Calculated properties

We ran OFR2 on MoN (P63/mmc) and found that its density of states within about 0.4 eV of the Fermi level is 0.438 states/eV per atom.
We ran DFT (r2SCAN) on Mn2FeGa (Fm-3m) and found that its magnetic moment is 1.92 μB per atom. When Mn2FeGa (tetragonal Heusler (D0_22-type), I4/mmm) is measured, the saturation moment per atom is 0.1775 μB (5 K, magnetometry).
When an isolated sheet of niobium trisulfide-I (P-1, No. 2) (2 layers) is calculated with HSE06+D3, the calculated band gap is 1.26 eV. In experiments on bulk NbS3 (P-1), the band gap is 1.0 eV (photoconduction edge).
When the (100) surface of HfTiS4 (P21) (17.4 Å film) is calculated with hybrid DFT (HSE06), the electron affinity is 5.34 eV.
We ran BEEF-vdW on orthorhombic intermetallic ScPdCu (Cmcm, No. 63) and found that its density of states within about 0.4 eV of the Fermi level is 0.653 states/eV per atom.
When the (10-10) facet of hexagonal lanthanum iridium antimonide (LaIrSb) (P-62m, No. 189) (12.9 Å film) is calculated with optB88-vdW, the density of states within about 0.2 eV of the Fermi level is 0.470 states/eV per atom.
When a neutral Nb antisite on the Te site (site 2 of 3) in orthorhombic Nb₄GaTe₆Se₂ (Imm2, No. 44) (26-atom cell) is calculated with optB88-vdW, the density of states within about 0.4 eV of the Fermi level is 0.576 states/eV per atom.
We ran DFT (r2SCAN) on F replacing O in rhombohedral strontium calcium iridium oxide (Sr₃CaIrO₆) (R-3c, No. 167) (1 in 24) (remark: doubtful: the cells may differ in a second way, such as a distortion that only some of them made, so their differences needn't come from the stated change) and found that its substitution energy is -1.33 eV.
We ran hybrid DFT (HSE06) on a (110)-oriented film of lead hexafluorozirconate (PbZrF₆) (about 9 Å thick) and found that its calculated band gap is 6.84 eV.
We ran DFT-PBEsol on Pt replacing Sn in rhombohedral SnSb₂Te₄ (R-3m, No. 166) (1 in 4) (remark: doubtful) and found that its net spin moment of the cell is 0.000 μB and its largest spin moment on one atom is 0.000 μB.
We ran HSE06+D3(BJ) on W replacing Nb in monoclinic palladium niobium sulfide (PdNb₂S₆) (C2/m, No. 12) (1 in 6) and found that its density of states within about 0.4 eV of the Fermi level is 0.117 states/eV per atom.
When a neutral In antisite on the Au site in tetragonal barium gold indium germanide (BaAuIn₂Ge) (I4mm, No. 107) (25-atom cell, from the pure elements) is calculated with PET-OMat-S (machine-learned potential), the formation energy is 1.05 eV.